First-principles data

formula & space group & theory & volume [Å³ per atom] & expt. \\
\hline
tetragonal Ba$_{3}$TiO$_{5}$ & I4/mcm, #140 & r2SCAN & 17.6 & - \\
fergusonite LaNbO4 & C2/c & r2SCAN & 14.0 & volume 13.85 Å³/atom (diffraction) \\
trigonal Ti$_{3}$Cd$_{2}$B$_{4}$ & P$\bar{3}$m1, #164 & PBEsol & 12.0 & - \\
tetragonal Ta$_{2}$Si (ditantalum silicide) & I4/mcm, #140 & PBEsol & 15.8 & - \\
triclinic Ag$_{3}$V$_{2}$O$_{8}$ & P$\bar{1}$, #2 & r²SCAN+U & 14.3 & - \\
YAgThTe4 & P31m & r²SCAN+D4 & 35.3 & - \\
Pb15Zr16O45(TeO3) & P1 & HSE06 & 14.6 & - \\
CsAl6O2N5 & I-42m & r²SCAN+rVV10 & 12.9 & - \\